Calculated properties

* B₂Re (space group R-3m): r2SCAN meta-GGA mean atomic volume 9.1 Å³/atom [experiment: B2Re (P63/mmc): volume = 9.08 Å³/atom (diffraction)]
* Sn (space group P6/mmm): r2SCAN+U+rVV10 mean atomic volume 27.0 Å³/atom [experiment: Sn (I41/amd): volume = 27.05 Å³/atom (diffraction)]
* CuSiZr₂ (space group P4/mbm): r2SCAN meta-GGA mean atomic volume 17.6 Å³/atom
* Cr₃Ni₃Pd (space group Amm2): r2SCAN meta-GGA mean atomic volume 12.3 Å³/atom
* GaMn₂ (space group I4/mmm): r2SCAN meta-GGA mean atomic volume 14.5 Å³/atom
* Mg₄O₅V (space group R-3m): r2SCAN meta-GGA mean atomic volume 9.4 Å³/atom
* TiV2S7 (space group P21/m): r2SCAN+rVV10 mean atomic volume 18.4 Å³/atom
* B₄CoSc (space group Pbam): r2SCAN meta-GGA mean atomic volume 8.6 Å³/atom
* AgLa (space group Cmcm): r2SCAN meta-GGA mean atomic volume 28.7 Å³/atom [experiment: AgLa (Pm-3m): volume = 26.58 Å³/atom (diffraction)]
* F₇LaRu (space group P-1): r2SCAN+rVV10 mean atomic volume 13.5 Å³/atom
* BO₅SiY (space group C2/c): r2SCAN meta-GGA mean atomic volume 9.0 Å³/atom
* Nb₂S₂Se (space group C222₁), nonmagnetic calculation: r2SCAN+rVV10 mean atomic volume 18.8 Å³/atom